Computed values

[DFT-PBEsol] barium metagermanate (BaGeO3) (Amm2): Debye temperature from elastic constants = 314.9 K
[PBEsol+D3] buetschliite (K2CaC2O6), uniaxially strained by +3% along [1-100]: V/N = 13.4 Å3/atom; vs lab value: unstrained K2CaC2O6 (R-3m): volume 13.83 Å³/atom (diffraction)
[DFT-PBEsol] MnFePd6 (Fm-3m), -1.5% equibiaxial strain in (001): crystallographic density D_x = 11.07 g cm⁻³, nearest-neighbor distance averaged over all atoms = 2.678 Å, shortest Pd–neighbor distance in the first coordination shell = 2.678 Å, longest Pd–neighbour distance in the first coordination sphere = 2.725 Å, ε_zz (z normal to the (001) plane) = 1.912 %
[DFT-PBEsol] Cu2InGaO4 (P-3m1), +1.5% uniaxial strain along [0001]: calculated E_g = 0.37 eV
[DFT-PBEsol] In2Ga2AlP5 (C2), C2 configuration (remark: doubtful: it relaxed to a cell whose proportions differ from the given one's by over 8%): hole effective mass (harmonic mean over directions) = 0.213 mₑ, configurational energy (Imm2 ordering taken as zero) = -0.586 meV per atom
[GLLB-SC] CdZn2S3 (Imm2), +1% equibiaxial strain in (100): calculated E_g = 2.73 eV
[SevenNet-0 (machine-learned potential)] TaSiC2 (P63mc) (remark: doubtful: it relaxed to a cell whose proportions differ from the given one's by over 8%): Hill-averaged shear modulus G_H = 62.42 GPa, VRH-averaged elastic modulus E = 168.5 GPa, c11 = 284.8 GPa, c12 = 136.4 GPa, c13 = 159.4 GPa, c33 = 213.4 GPa
[PET-MAD-S 1.6 (machine-learned potential)] In2AlP2As (P-3m1) (remark: without LO-TO splitting): maximum zone-center phonon frequency (no LO-TO splitting) = 273 cm^-1
[r²SCAN+rVV10] Pb2Si3C4Ge (P3m1), under biaxial strain of +1.5% in the (0001) plane, other dimensions fixed: density of electronic states g(E) within roughly 0.2 eV on either side of the Fermi level = 0.155 states/eV per atom
[DFT-PBE] wurtzite CuI (P63mc), +3% uniaxial strain along [0001], other dimensions held: calculated min. direct gap = 1.043 eV; vs lab value: unstrained CuI (sphalerite, F-43m): band gap 2.95 eV (298 K, direct)
[DFT-PBEsol] CuRhAl (P3m1): heat of formation = -0.27 eV/atom
[PW91] HgZn3S4 (P3m1), +1.5% equibiaxial strain in (0001): hole effective mass (harmonic mean over directions) = 0.388 mₑ
[SevenNet-0+D3(BJ) (machine-learned potential)] In6AlPAs6 (Cm), -1% equibiaxial strain in (010): V/N = 26.7 Å3/atom
[DFT (LDA)] Ga2AlAs3 (P3m1): V/N = 22.2 Å3/atom
[DFT-PBE] BaSrAl8 (Cmmm): V/N = 23.1 Å3/atom
[DFT-PBEsol] GaAl3AsSb3 (Cm), lattice parameters set to GaAl3PSb3 values: calculated E_g = 0.49 eV
[PET-MAD-S 1.6 (machine-learned potential)] ZrTiN2 (P4/mmm), uniaxially strained by -1.5% along [001]: V/N = 10.9 Å3/atom
[DFT-PBEsol] HfNbTi2O8 (Pmmm), +1% equibiaxial strain in (001): V/N = 11.4 Å3/atom
[DFT (LDA)] WMo3N4 (P3m1), ordered, space group P3m1, 6% unlike pairs: crystallographic density D_x = 11.24 g cm⁻³, nearest-neighbor distance averaged over all atoms = 2.137 Å, unit-cell parameter a = 2.824 Å, cell length c = 22.58 Å
[DFT-PBEsol] In2SbBr, sheet, on the lattice of In2SbCl (remark: doubtful): EA = 3.38 eV
[PBE+U] LiV4Cd3O12 (R-3): heat of formation = -2.07 eV/atom
[DFT-PBE] PtCo4Al7 (Pmmm): heat of formation = -0.41 eV/atom
[DFT-PBEsol] Hf2Zr2WC5 (R-3m), -0.5% biaxial strain in the (0001) plane: unit-cell parameter a = 3.214 Å, cell length c = 39.79 Å, crystallographic density D_x = 10.96 g cm⁻³, nearest-neighbor distance averaged over all atoms = 2.264 Å, shortest Zr–neighbor distance in the first coordination shell = 2.304 Å, longest Zr–neighbour distance in the first coordination sphere = 2.319 Å
[revPBE] tin(IV) selenide (SnSe2), atomically thin sheet, biaxial in-plane strain ε = -1.2%: EA = 5.10 eV
[PBE+D3(BJ)] LaYGeI2 (R3m), under biaxial strain of +3% in the (0001) plane, other dimensions fixed: calculated min. direct gap = 0.608 eV
[DFT-r2SCAN] In2SeS, atomically thin sheet, uniaxial ΔL/L_0 = +4% along the in-plane direction orthogonal to a shortest lattice vector: lowest optical phonon frequency at Γ (imaginary shown as negative) = 40.50 cm^-1
[DFT-PBE] PbZnSe2, sheet (remark: doubtful): ionization potential (IP) = 6.06 eV
[DFT-PBE] CuGaSi (P4/nmm) (remark: without LO-TO splitting): maximum zone-center phonon frequency (no LO-TO splitting) = 297 cm^-1
[DFT-PBE] CsKF2 (P4/mmm): Hill-averaged shear modulus G_H = 11.94 GPa, VRH-averaged elastic modulus E = 30.73 GPa, c11 = 39.56 GPa, c12 = 19.62 GPa, c13 = 12.75 GPa
[SevenNet-0 (machine-learned potential)] Sr2TiN2Br2 (I4/mmm) (remark: doubtful: it relaxed to a cell whose proportions differ from the given one's by over 8%): B_0 = 28 GPa
[DFT-PBE] Mg2OsH6 (Fm-3m): calculated min. direct gap = 3.349 eV
[HSE06@PBE] AgZn2InSe4 (I-42m): calculated min. direct gap = 1.418 eV